First-principles data

| crystal | space group | case | theory | remark | result | experiment |
|---|---|---|---|---|---|---|
| SrAlGaB2O7 | R3 | -3% biaxial strain in the (0001) plane | r2SCAN0 | - | computed smallest direct gap 7.248 eV; energy relative to the unstrained cell 14.96 meV/atom; mean in-plane stress, positive in tension -5.683 GPa | - |
| triclinic KB3S5 | #1 | uniaxial [010] strain of -1.2% | evGW0@r2SCAN | - | computed smallest direct gap 4.648 eV | - |
| orthorhombic AsPO4 | #63 | - | B1WC | - | computed smallest direct gap 5.548 eV | - |
| rhombohedral GaAlPSb | #160 | - | M06-SX | - | computed smallest direct gap 1.089 eV | - |
| Rb2SrOsO6 | Fm-3m | - | r2SCAN+D3(BJ) | - | computed smallest direct gap 1.338 eV | - |
| tetragonal InGa2P2As | #119 | P = 1 GPa | HSE12 | - | computed smallest direct gap 1.964 eV | - |
| HfThI8 | I-4m2 | - | r2SCAN+D3(BJ)+SOC | - | computed smallest direct gap 1.647 eV | - |
| AsSeCl | P3m1 | at 4 GPa | DSH | - | computed smallest direct gap 1.544 eV | - |
| tetragonal Ra2SrHf2O7 | #139 | keeping the Ba2SrHf2O7 lattice | HSE | - | computed smallest direct gap 5.269 eV | - |
| monoclinic HgCN2 | #14 | (010) biaxial strain, ε = -3% | rVV10 | - | computed smallest direct gap 1.563 eV | - |
| orthorhombic SiSSe | #24 | - | TASK | - | computed smallest direct gap 3.693 eV | - |
| orthorhombic Na3PS4 | #31 | keeping the Ag3PS4 lattice | HSE | - | computed smallest direct gap 3.667 eV | unstrained Na3PS4 (P-421c): band gap 4.05 eV (powder, UV-vis diffuse reflectance) |
| ilmenite-type MgGeO3 | #148 | uniaxially strained by -3% along [0001], zero transverse strain | r2SCAN0 | - | computed smallest direct gap 7.358 eV | unstrained MgGeO3 (Pbca): optical gap 5.68 eV (polycrystal, 295 K, diffuse reflectance) |
| orthorhombic GaAlPBi | #25 | - | MS2 | doubtful: the gap is so narrow that the bands may be crossed or inverted | computed smallest direct gap 0.046 eV | - |
| tetragonal Cd2AsI | #122 | - | GGA-PBEsol | - | computed smallest direct gap 0.603 eV | - |
| rhombohedral Ca2NBr | #166 | - | HSE | - | computed smallest direct gap 3.558 eV | - |